With PBEsol, we obtain for the cubic Pt(111) surface in Fm-3m (20.6 Å thin film) a computed band gap of 0.0 eV. Experimentally, bulk Pt (Fm-3m) has a band gap of 0 eV (a metal, no gap).

With PBE, we obtain for a (11-20)-oriented film of GeTe (about 8 Å thick, with cadmium in place of the outermost germanium) an ionization potential of 4.9 eV.

Calculations on the orthorhombic CdSb(010) surface in Pbca (8.3 Å thin film) with LDA yield an ionization potential of 4.7 eV.

Calculations on V_Al^{0} (site 1 of 2) in trigonal AlAs3Ga2 in P3m1 (36 atoms per supercell) with PBE yield a computed widest gap near the Fermi level of 0.255 eV and a computed gap between filled and empty levels of 0.000 eV.

With LDA, we obtain for the orthorhombic Mo2NbW(010) surface in Cmm2 (9.1 Å thin film) a computed band gap of 0.0 eV.

Calculations on the (100) surface of HfO2 in Pca21 (10.4 Å film) with PBEsol yield a mean distance to the nearest neighbour of 2.007 Å, a distance between the film's outermost nuclei of 10.16 Å and a shortest distance between two atoms of 1.965 Å.

Calculations on Si_B in tetragonal B2NP in P-4m2 (x_Si = 6.25%) with r²SCAN yield a lattice constant a of 2.949 Å, a lattice constant c of 4.135 Å, a mean distance from the doped site to its 4 nearest neighbours of 1.963 Å and a change in volume per atom of 3.207 %.

Calculations on the zinc blende SZn(110) surface in F-43m (9.6 Å thin film) with revPBE+D3 yield an ionization potential of 6.0 eV. In experiments on the (110) surface of SZn (F-43m), the ionisation energy is 7.5 eV ((110) face, photoemission).

Calculations on orthorhombic As3Ga2In2P in Fmm2 with PBEsol yield a mean distance from As to its 4 nearest neighbours of 2.541 Å.

Calculations on the trigonal PtSeTe(11-20) surface in P3m1 (3.9 Å thin film) with PBE yield a mean distance to the nearest neighbour of 2.524 Å, a distance between the film's outermost nuclei of 2.394 Å and a shortest distance between two atoms of 2.519 Å.

Calculations on the tetragonal Ge2Hf3(100) surface in P4/mbm (7.1 Å thin film) with PBE (remark: doubtful: it includes the strain energy of another functional's geometry) yield a surface energy of 2.2 J/m2.

With PBEsol, we obtain for the tetragonal In2N5Sc3(110) surface in I4/mmm (4.5 Å thin film) a surface energy of 1.1 J/m2.

With SevenNet-0 (machine-learned potential), we obtain for rhombohedral Ge2MgO6Zn in R3 a bulk modulus of 164 GPa.

Calculations on a (010)-oriented film of IrNiSi2 (around 12 Å in thickness, indices relative to the ordered structure's axes) with PBE yield a work function of 4.7 eV.

Calculations on monoclinic C3Hf2N3Zr4 in C2/m with SevenNet-0 (machine-learned potential) yield a bulk modulus of 241 GPa.

Calculations on A15 Nb3Pb in Pm-3n with LDA yield a density of states within about 0.4 eV of the Fermi level of 1.202 states/eV per atom.

With PBE+D3(BJ), we obtain for the cubic CaFH(110) surface in F-43m (7.6 Å thin film) an ionization potential of 5.1 eV.

With PBE, we obtain for LaRu3B2 in P6/mmm a density of states within about 0.4 eV of the Fermi level of 0.729 states/eV per atom.

With SevenNet-l3i5 (machine-learned potential), we obtain for Ba2CaHf2ZrO9 in Amm2 (remark: doubtful: the cell and its end members may not have kept one structure) an energy of mixing from Ba2CaHf3O9 and Ba2CaZr3O9 in the Amm2 structure of 0.98 meV/atom.

Calculations on the orthorhombic AlAsNi2(010) surface in Pmc2_1 (17.0 Å thin film) with PBE yield a work function of 4.6 eV.

With optB88-vdW, we obtain for orthorhombic CNTi3V in Imm2 (remark: doubtful: it includes the strain energy of another functional's geometry) a formation energy of -1.1 eV/atom.

Calculations on V_Si^{0} (site 3 of 3) in monoclinic Ge3N8Si3 in Pm (28 atoms per supercell) with PBE yield a net spin moment of the cell of 4 μB.

With PBE, we obtain for the (11-20) surface of CdZnTe2 in R3m (6.8 Å film) an ionization potential of 5.3 eV.

With PBE, we obtain for tetragonal As3Ga2In in I-4m2 a volume of 26 Å³/atom.

With PBEsol, we obtain for the (001) surface of MnP-type PdSi in Pnma (9.1 Å film) a density of states within about 0.2 eV of the Fermi level of 0.451 states/eV per atom.

Calculations on rhombohedral MgO6Si2Zn in R3 with PBE yield a hole mass (harmonic mean over directions) of 2.788 m_e, a shear modulus (Hill average) of 102.9 GPa, a Young's modulus (Hill average) of 263.0 GPa, a highest zone-centre vibration of the computed cell of 783.0 cm⁻¹, an energy of mixing from ZnSiO3 and MgSiO3 in the R32 structure of -9.586 meV/atom and a Poisson's ratio (Hill average) of 0.278.

Calculations on orthorhombic C3GeSi4 in Amm2 with SCAN yield a density of states within about 0.4 eV of the Fermi level of 0.099 states/eV per atom.

With PBE, we obtain for the rhombohedral FePd(11-20) surface in R-3m (9.5 Å thin film) a magnetic moment of 1.6 μB/atom.

Calculations on the trigonal CGeSi2(11-20) surface in P3m1 (3.5 Å thin film) with PBE yield a mean distance to the nearest neighbour of 1.939 Å, a distance between the film's outermost nuclei of 2.891 Å and a shortest distance between two atoms of 1.783 Å.

Calculations on orthorhombic NbS8TaW2 in Pmm2 with GFN1-xTB (tight binding) yield a density of states within about 0.4 eV of the Fermi level of 0.512 states/eV per atom.

With PW91, we obtain for orthorhombic AlGaH6 in Imma a computed widest gap near the Fermi level of 1.081 eV and a computed gap between filled and empty levels of 1.081 eV.

Calculations on cubic Cl6CsPtRb in F-43m with HSE06@PBE yield a computed band gap of 3.4 eV.